First-principles data

tetragonal scandium aluminum nitride (ScAlN2) (P4/mmm), (001) biaxial strain, ε = +2.4% | DFT-r2SCAN | a-axis length 3.123 Å | lattice parameter c 4.258 Å | mass density 3.998 g cm⁻³ | mean distance to the closest neighbouring atom 2.129 Å | shortest Al–neighbor distance in the first coordination shell 2.129 Å | maximum first-shell bond length around aluminum 2.208 Å
Ca6Pb2NF (Fm-3m) | DFT-HSE06 | a-axis length 9.866 Å | mass density 4.757 g cm⁻³ | mean distance to the closest neighbouring atom 2.612 Å | avg. distance from Pb to its 12 NNs 3.490 Å
orthorhombic Ca-Zn-Ni compound Ca2ZnNi2 (Immm), (100) biaxial strain, ε = +0.8% | DFT-r2SCAN | a-axis length 4.098 Å | lattice parameter b 5.283 Å | lattice parameter c 8.814 Å | mass density 4.576 g cm⁻³ | mean distance to the closest neighbouring atom 2.664 Å | shortest Zn–neighbor distance in the first coordination shell 2.457 Å
Mn2B2Si (Cmmm), -0.8% biaxial strain in the (001) plane | DFT-r2SCAN | a-axis length 2.871 Å | lattice parameter b 10.55 Å | lattice parameter c 2.725 Å | mass density 6.420 g cm⁻³ | mean distance to the closest neighbouring atom 1.969 Å | shortest Si–neighbor distance in the first coordination shell 2.172 Å
hexagonal hafnium indium nitride (Hf2InN) (P63/mmc) | DFT-r2SCAN | a-axis length 3.235 Å | lattice parameter c 14.77 Å | mass density 12.05 g cm⁻³ | mean distance to the closest neighbouring atom 2.454 Å; vs experiment: c = 14.74 Å (Cr2AlC type)
rhombohedral magnesium bismuth hafnium oxide (MgBi2HfO6) (R3) | DFT-r2SCAN | a-axis length 5.723 Å | lattice parameter c 14.33 Å | mass density 8.783 g cm⁻³ | mean distance to the closest neighbouring atom 2.089 Å
K2ThCu2S4 (C2/m), +1.5% biaxial strain in the (100) plane | DFT-r2SCAN | a-axis length 14.50 Å | lattice parameter b 4.073 Å | lattice parameter c 7.732 Å | mass density 4.407 g cm⁻³ | mean distance to the closest neighbouring atom 2.590 Å | shortest K–neighbor distance in the first coordination shell 3.189 Å; vs experiment: K2ThCu2S4 (C2/m): a = 14.522, b = 4.026, c = 7.566 Å (on the paper's own axes)
tetragonal Co-Pt-Al compound Co2PtAl3 (P4/mmm) | DFT-r2SCAN | a-axis length 2.801 Å | lattice parameter c 9.420 Å | mass density 8.849 g cm⁻³ | mean distance to the closest neighbouring atom 2.492 Å
tetragonal LiIn2AsS2 (I-4m2) | DFT-r2SCAN | a-axis length 4.140 Å | lattice parameter c 17.20 Å | mass density 4.231 g cm⁻³ | mean distance to the closest neighbouring atom 2.493 Å
tetragonal HfZrN2O (I4mm), under 12 GPa | DFT-r2SCAN | a-axis length 3.896 Å | lattice parameter c 10.82 Å | mass density 6.345 g cm⁻³ | mean distance to the closest neighbouring atom 1.986 Å | shortest O–neighbor distance in the first coordination shell 1.909 Å | maximum first-shell bond length around oxygen 1.926 Å
kesterite Cu2ZnGeSe4 | DFT-r2SCAN | a-axis length 5.599 Å | lattice parameter c 11.11 Å | mass density 5.540 g cm⁻³ | mean distance to the closest neighbouring atom 2.406 Å; vs experiment: a = 5.608, c = 11.037 Å; Cu2ZnGeSe4 (stannite, I-42m): density = 5.52 g/cm³ (X-ray)
orthorhombic silver oxide (Ag2O3) (Fdd2), (100) biaxial strain, ε = -3% | DFT-HSE06 | a-axis length 10.64 Å | lattice parameter b 12.36 Å | lattice parameter c 3.704 Å | mass density 7.196 g cm⁻³ | mean distance to the closest neighbouring atom 1.952 Å | shortest Ag–neighbor distance in the first coordination shell 1.936 Å; vs experiment: Ag2O3 (Fdd2): a = 10.49, b = 12.869, c = 3.664 Å (diffraction, on the paper's own axes); unstrained Ag2O3 (Fdd2): density = 7.084 g/cm³